DFT results

[PBEsol] monoclinic Hf2Fe7 (space group C2/m): lattice constant a = 4.735 Å, b-axis lattice constant = 8.195 Å, c lattice constant = 6.156 Å
[LDA] tetragonal ordered Ga0.75Al0.25Sb (space group P-4m2): computed electronic gap between occupied and empty levels = 0.186 eV
[r²SCAN] orthorhombic MgCd2SSe2(1 0 0) slab (space group Cmc2_1), 18.9-Å-thick slab: surface energy per unit area = 0.37 J m⁻²
[PBEsol] tetragonal Mn3Co5Ni2 (space group P4mm) (remark: not the ground state): lattice constant a = 2.425 Å, c lattice constant = 17.52 Å
[PBEsol+DMFT] orthorhombic MnPt2Ni5 (space group Pmmm): maximum dynamically screened moment of a d shell in the paramagnetic state = 3.532 Bohr magnetons, maximum equal-time d-shell moment = 3.704 Bohr magnetons
[HSE06] triclinic CaTl2Br4 (space group P-1), neutral v_Br (2-fold site), 35 atoms per supercell, pure elements as reference (remark: doubtful: it includes the strain energy of another functional's geometry): defect formation energy = 3.63 eV
[HISS] PdCl2, neutral Pd_Cl in a sheet, supercell size: 36 atoms (remark: doubtful): IP = 7.31 eV
[HSE06] chalcopyrite CdSiP2, Ge_Si, 1 of 8 replaced (remark: doubtful: it includes the strain energy of another functional's geometry): substitutional energy = 0.47 eV
[HSE06] PdSe2 (space group Pa-3), Y substituting for Pd, 1 in 8: electronic density of states near the Fermi level (within about 0.4 eV) = 0.422 states/eV per atom
[HSE06] scheelite GdNbO4(1 0 1) slab, 4.7-Å-thick slab: IP = 6.08 eV
[SOGGA] rhombohedral Nb2Mn3Ge (space group R-3m): electronic density of states near the Fermi level (within about 0.4 eV) = 1.044 states/eV per atom, electron spin polarization in an energy window around E_F = 43.86 %, maximum local spin moment = 1.085 Bohr magnetons
[SevenNet-l3i5 (machine-learned potential)] orthorhombic NaO (space group Cmce), neutral v_Na, O-rich limit, 32-atom supercell: defect formation energy = -0.14 eV
[LDA] tetragonal Y2SbTe(1 1 0) slab (space group P4/mmm), 12.2-Å-thick slab (remark: doubtful: it includes the strain energy of another functional's geometry): surface energy per unit area = 0.65 J m⁻²
[r2SCAN+D3(BJ)] trigonal TaW3S3Se5 (space group P3m1), neutral v_W (next to 3 S and 3 Se), 36 atoms per supercell, pure elements as reference: defect formation energy = 5.38 eV
[r²SCAN] ZnSiO3 ilmenite, Ni_Zn, 1 of 8 replaced: substitutional energy = 0.98 eV
[HSE06] orthorhombic In4Al3As7 (space group Imm2), Te_As (next to 3 Al and 1 In), 1 of 14 replaced: computed widest gap in the density of states around E_F = 0.918 eV, computed electronic gap between occupied and empty levels = 0.000 eV
[HSE06] C11b Cr2Al (space group I4/mmm), Ni substituting for Al, 20% Ni: electronic density of states near the Fermi level (within about 0.4 eV) = 0.481 states/eV per atom
[PBEsol] tetragonal SrAgGe3(1 0 0) slab (space group I4mm), 6.8-Å-thick slab (remark: doubtful): electronic density of states near the Fermi level (within about 0.2 eV) = 0.411 states/eV per atom
[HSE06] Y2CI2, Hf_Y in a sheet, 1 of 14 replaced (remark: doubtful): cell spin magnetic moment = 0.500 Bohr magnetons, maximum local spin moment = 0.030 Bohr magnetons
[LDA] cubic MgCu5 (space group F-43m), neutral Mg_Cu (6-fold site), Cu-rich limit, 48-atom supercell (remark: doubtful: it includes the strain energy of another functional's geometry): defect formation energy = 0.21 eV
[r2SCAN+D3(BJ)] monoclinic Ba3V4O13 (space group C2/c), H_O (site 1 of 7), 1 of 26 replaced (remark: doubtful: it includes the strain energy of another functional's geometry): substitutional energy = 5.18 eV
[r²SCAN] monoclinic Ti3Rh6FeCo2 (space group C2/m) (remark: not the ground state; doubtful: it relaxed to a cell whose proportions differ from the given one's by over 8%): ΔH_f = -0.56 eV atom⁻¹
[HSE06] orthorhombic Ti3Sn(0 1 0) slab, 10.4-Å-thick slab: electronic density of states near the Fermi level (within about 0.2 eV) = 0.859 states/eV per atom
[WC] hexagonal Mn3Ga (space group P6_3/mmc) (remark: not the ground state): electronic density of states near the Fermi level (within about 0.2 eV) = 1.492 states/eV per atom, electron spin polarization in an energy window around E_F = 63.45 %, maximum local spin moment = 1.085 Bohr magnetons [observed: Mn3Ga (I4/mmm): ordered moment = 3 μB (powder, for Mn, neutron diffraction)]
[HSE06] monoclinic Mg2RhAl4Ge2 (space group C2/m), neutral Rh_i, 36 atoms per supercell, pure elements as reference (remark: doubtful: it includes the strain energy of another functional's geometry): defect formation energy = -1.87 eV
[r2SCAN+SOC] tetragonal Ta3As(1 0 0) slab (space group I-4), 12.9-Å-thick slab (remark: doubtful: it includes the strain energy of another functional's geometry): surface energy per unit area = 2.44 J m⁻²
[SevenNet-l3i5 (machine-learned potential)] monoclinic ZrAg4 (space group C2/m): G_VRH = 24.53 GPa, Young's modulus (Voigt–Reuss–Hill average) = 67.47 GPa, Poisson's ratio from the Hill-averaged bulk and shear moduli = 0.375, isotropic aggregate V_P = 3.641 km/s, transverse acoustic velocity v_T in polycrystalline form = 1.628 km/s, Debye temperature from elastic wave velocities = 205.8 K
[HSE06] orthorhombic MgHf2In3(1 0 0) slab (space group Cmmm), 6.2-Å-thick slab (remark: doubtful: it includes the strain energy of another functional's geometry): surface energy per unit area = 1.49 J m⁻²
[HSE06] rhombohedral LiNbO2(11-20) slab (space group R3m), 10.1-Å-thick slab: average nearest-neighbour interatomic distance = 2.011 Å, distance between the top and bottom atomic planes of the slab = 8.589 Å, minimum interatomic distance = 1.894 Å
[PBEsol+SOC] C15 YbCo2 (remark: 4f moments left out): electronic density of states near the Fermi level (within about 0.4 eV) = 1.230 states/eV per atom, maximum local spin moment = 1.326 Bohr magnetons, magnitude of the largest atomic orbital magnetic moment = 0.120 Bohr magnetons
[HSE06] triclinic ordered Sr3Al0.5Ga1.5As4 (space group P1): ΔH_f = -1.04 eV atom⁻¹
[HSE06] orthorhombic NaIn2I3(0 0 1) slab (space group Immm), 7.2-Å-thick slab: average nearest-neighbour interatomic distance = 3.294 Å, distance between the top and bottom atomic planes of the slab = 4.765 Å, minimum interatomic distance = 3.219 Å